First-principles data

Crystal, Space group, Case, Functional, Remark, Result, measured
monoclinic LaScTa2Se8, #8, -, DFT (PBE), -, E_f -1.0 eV atom⁻¹, -
cubic RuCoAgAl, #216, in the RuRhAgAl lattice, DFT (PBEsol), -, density of states within about 0.2 eV of the Fermi energy 1.089 states/eV per atom; average vF 2.463 10⁵ m/s; spin polarization P close to the Fermi level -63.29 %; maximum site-projected spin moment 1.365 μB, -
hcp scandium, #194, ε_biax = +2.25% in the (10-10) plane, MACE-MPA-0 (machine-learned potential), without LO-TO splitting, highest Γ-point phonon frequency 208 cm^-1, unstrained Sc (P63/mmc): highest zone-centre phonon = 230.5 cm⁻¹ (inelastic neutron scattering)
orthorhombic TaNbO5, #63, -, HSE06@PBE, -, calculated bandgap 3.1 eV, -
tetragonal ScGaAlN3, #107, [110] axis strained uniaxially by +1.5%, DFT (PBE), -, average volume per atom 10 Å^3/atom, -
Au3In2, P-3m1, -1% uniaxial strain along [11-20], DFT (PBE), -, unit-cell parameter a 4.721 Å; unit-cell parameter c 5.764 Å; density 12.38 g/cm3; average distance from each atom to its closest neighbor 2.832 Å; d_min(In–first shell) 2.811 Å; maximum first-shell In–neighbour separation r_max 3.426 Å, "unstrained Au3In2 (P-3m1): a = 4.537, c = 5.659 Å (X-ray diffraction)"
orthorhombic NbW, #65, -, DFT (PBE), -, density 13.58 g/cm3; average distance from each atom to its closest neighbor 2.799 Å; unit-cell parameter a 3.229 Å; lattice parameter b 4.573 Å; unit-cell parameter c 4.586 Å; mean Nb-site bond distance (CN = 8) 2.801 Å, -
rock-salt GeC, Fm-3m, -, GFN1-xTB (tight binding), -, density of states within about 0.2 eV of the Fermi energy 0.468 states/eV per atom; average vF 5.406 10⁵ m/s; energy difference ΔE with respect to the P63/mmc phase 812.9 meV atom⁻¹, -
L12 ScGa3, Pm-3m, -, MACE-MPA-0 (machine-learned potential), -, average volume per atom 18 Å^3/atom, volume = 17.17 Å³/atom (diffraction)
TaMoS4, C2/m, -, optB88-vdW, doubtful, density of states within about 0.4 eV of the Fermi energy 0.425 states/eV per atom, -
wurtzite beryllium telluride, -, -, WC, -, calculated bandgap 2.2 eV, "BeTe (zincblende, F-43m): band gap = 2.7 eV"
β-titanium, -, -, GFN1-xTB (tight binding), doubtful: the cell is unstable against strain in DFT, elastic stiffness constant C11 107.8 GPa; elastic stiffness constant C12 151.3 GPa; elastic stiffness constant C44 93.49 GPa, -
hexagonal nickel(II) telluride, #194, in the CrTe lattice, DFT (PBE), doubtful, density of states within about 0.2 eV of the Fermi energy 0.883 states/eV per atom; average vF 3.753 10⁵ m/s, -
ordered In0.5Ga0.5S0.5Se0.5, -, "sheet, in-plane εxx = εyy = -0.5%", DFT (r2SCAN), -, directionally averaged hole effective mass (harmonic mean) 2.907 m0; strain energy per atom 0.552 meV atom⁻¹; average in-plane stress (tensile positive) -0.481 N/m, -
Li6TeO6, R-3, -, DFT (PBEsol), -, CBM effective mass 0.74 m0, -
tetragonal SnAlS2F, #123, -, DFT (PBEsol), -, calculated bandgap 0.0 eV, -